First-principles data

As measured, ZnSnO3 (R3c) has a = 5.262, c = 14.003 Å (powder). DFT (PBE) gives rhombohedral ZnSnO3 (space group R3c, #161) a lattice parameter along the a axis of 5.350 angstrom, a length of lattice vector c of 14.22 angstrom, a crystallographic density D_x of 6.558 g/cm^3, a mean NN distance of 2.034 angstrom, a shortest center-to-vertex distance in the Zn coordination polyhedron of 2.023 angstrom and a first-shell Zn bond distance (max.) of 2.023 angstrom.
DFT (r2SCAN) predicts that monoclinic GeSi3O8 (space group C2, #5) (-1.6% uniaxial strain along [010]) has a m_e* of 0.58 m₀.
PBE+D4 predicts that orthorhombic InAgS (space group Pmmm, #47) (at 15 GPa) has a mean atomic volume of 20 Å3/atom.
PBE+U gives Gd2Ru12As7 (space group P-3) a mean atomic volume of 16 Å3/atom.
DFT (PBE) gives Cd5Hg3S7Se (space group R3m) (+4.5% uniaxial strain along [0001]) a mean atomic volume of 27 Å3/atom.
As measured, unstrained TiO2 (rutile, P42/mnm) has a smallest direct gap of 3.2 eV. HSEsol gives rutile TiO2 (space group P42/mnm) (-3% biaxial strain in the (001) plane) a calculated smallest valence-to-conduction band gap at the same k-point of 3.347 eV.
hybrid DFT (HSE06) gives monoclinic ScIn2GaN4 (space group Cm, #8) (-1% biaxial strain in the (001) plane) a calculated bandgap of 2.1 eV.
DFT (PBE) predicts that orthorhombic Ce4AuZnCu2 (space group Pmmm, #47) (on the lattice of Ce4AuCdCu2) has a net spin moment of 0.2 Bohr magnetons per atom.
PET-OMat-S (machine-learned potential) predicts that monoclinic Ta6CN2 (space group C2/m, #12) (+2.4% biaxial strain in the (001) plane) has an energy difference ΔE with respect to the unstrained lattice of 11.03 meV atom⁻¹ and an average in-plane stress (tensile positive) of 4.992 GPa.
hybrid DFT (HSE06) predicts that cubic Mg3ZnO4 (space group Pm-3m, #221) has a calculated bandgap of 4.1 eV.
DFT (PBE) gives TaRu (space group P4/mmm) (+2.4% uniaxial strain along [100]) a mean density of states in a window of roughly ±0.2 eV centred on E_F of 1.041 states/eV per atom, an average v_F of 4.541 10⁵ m/s, an energy difference ΔE with respect to the unstrained lattice of 5.783 meV atom⁻¹ and a uniaxial stress (tension positive) of 4.847 GPa.
DFT (PBE) predicts that tetragonal Si3CGe2 (space group I-4m2, #119) has an enthalpy of formation of 0.3 eV per atom.
DFT (PBE) gives trigonal Ga2SbAs (space group P3m1, #156) a mean atomic volume of 27 Å3/atom.
WC predicts that tetragonal TaNbO4 (space group P-42_1m, #113) has a calculated bandgap of 0.0 eV.
DFT (PBE) predicts that cubic TiNbCo4 (space group F-43m, #216) (-0.75% biaxial strain in the (001) plane) has a crystallographic density D_x of 8.431 g/cm^3, a mean NN distance of 2.474 angstrom, a shortest center-to-vertex distance in the Nb coordination polyhedron of 2.757 angstrom, a first-shell Nb bond distance (max.) of 2.888 angstrom and an out-of-plane strain ε_⊥ for the (001) orientation of 0.670 %.
DFT (r2SCAN) gives monoclinic In3Li5O4 (space group P2, #3) a mean density of states in a window of roughly ±0.4 eV centred on E_F of 0.120 states/eV per atom.
BLYP gives L12 Pt3Ni (space group Pm-3m, #221) (remark: doubtful) a spin polarization ratio near the Fermi energy of -44.07 %.
DFT (PBE) gives a free-standing 2D crystal of HfTiSe2Te2 (on the lattice of HfZrSe2Te2) an electron work function of 5.1 eV.
Measurements on CdSnO3 (perovskite type, Pnma) find a density of 7.615 g/cm³ (X-ray cell volume). DFT (PBEsol) gives rhombohedral CdSnO3 (space group R32, #155) a crystallographic density D_x of 7.150 g/cm^3, a mean NN distance of 2.115 angstrom, a lattice parameter along the a axis of 5.581 angstrom, a length of lattice vector c of 14.42 angstrom and an average of the 6 shortest interatomic distances from the Cd site of 2.331 angstrom.
DFT (PBEsol) gives trigonal CuGaOS (space group P3m1, #156) (remark: doubtful) an average v_F of 3.634 10⁵ m/s.
DFT (PBE) predicts that ZrTi3Si4 (space group Pmm2) (at 15 GPa) has a calculated bandgap of 0.0 eV.
PBE+U predicts that monoclinic Ni2Si2O7 (space group C2/m, #12) has a lattice parameter along the a axis of 5.860 angstrom, a b-axis length of 8.547 angstrom, a length of lattice vector c of 4.786 angstrom and a β (conventional cell) of 99.90 degrees.
PET-MAD-S 1.6 (machine-learned potential) predicts that monoclinic Al3As2Sb (space group Cm, #8) (+3% biaxial strain in the (001) plane) has a mean atomic volume of 26 Å3/atom.
DFT (PBE) gives orthorhombic CuFeCoAu (space group Pmm2, #25) (-1.6% biaxial strain in the (001) plane) a net spin moment of 1.1 Bohr magnetons per atom.